Calculated properties

Within r2SCAN, BaPdSn₂ (space group Cmcm) is found to have a hyperbolic window width of 0.00 eV and an absorptive part ε2 of the interband dielectric function averaged from 800 to 2500 nm of 21.

Within r2SCAN+rVV10 shifted to the HSE06 gap, C₉H₁₀NO₉Sm (space group P1̄) is found to have a n∞ of 1.70, a clamped-ion dielectric permittivity ε(∞) of 2.89, an index of refraction at 589 nm of 1.74, a Δn(λ → ∞) of 0.238, a birefringence (λ = 589 nm) of 0.282 and an Abbe's number of 21.

Within r2SCAN, CoPdGe₄ (space group R3̄m) is found to have a ρλ along the worst axis of 21.2 ×10⁻¹⁶ Ω m².

Ca3Al2Si2 (space group Immm) was studied in r2SCAN, where its average volume per atom equals 24.5 Å^3/atom. Experiment gives it a volume of 23.85 Å³/atom (diffraction).

Within r2SCAN, Ca2YSnO (space group P4/mmm) is found to have a plasma frequency ωp of 3.19 eV, a Fermi-surface rms average of vF of 4.18 ×10⁵ m/s, a product of electrical resistivity ρ and carrier mean free path λ of 21.1 ×10⁻¹⁶ Ω m², a lowest Drude plasma frequency of 3.15 eV, a maximum plasma frequency of 3.21 eV and a product of bulk resistivity and mean free path (ρ0λ) along the optimal axis of 20.3 ×10⁻¹⁶ Ω m².

Within r2SCAN+rVV10, C₁₀H₂₄Cl₃CuN (space group P1̄) is found to have a VB1–VB2 splitting in the spin channel of the VBM of 0.14 eV and a separation of the valence-band edges of the two spin channels of 0.55 eV.

Within HSE06, KRhO₃ (space group R3̄) is found to have a computed minimum direct energy gap of 1.76 eV.

Ti₆IrIn (space group Pm3̄) was studied in r2SCAN, where its average volume per atom equals 16.7 Å^3/atom.

Within r2SCAN, La₈RhCu₂ (space group C2/m) is found to have a shear modulus of 11.5 GPa, an E-modulus of 31.5 GPa, a Poisson's ratio ν of 0.37, a density ρ of 6.85 g/cm^3, a bulk modulus (K) of 41.0 GPa and an elastic anisotropy index Aᵁ of 1.6.

NaCdSbS₃ (space group C2/c) was studied in r2SCAN shifted to the HSE06 gap, where its computed blueshift of the absorption onset from the bandgap equals 0.30 eV, its direct optical absorption onset E_onset at 10 μm⁻¹ equals 3.02 eV, its direct optical absorption coefficient α at λ = 589 nm equals 0.00 per μm and its ideal PCE at 0.5 μm absorber thickness (direct transitions only) equals 8.1 %.

Within r2SCAN+U, Cs2NpF6 (space group P-3m1) is found to have an enthalpy of formation of -3.60 eV/atom.

Within r2SCAN+U shifted to the HSE06 gap, FeScTeO₆ (space group P4₂nm) is found to have an ordinary refractive index at 589 nm of 2.08 and a refractive index along the c axis at 589 nm of 2.19.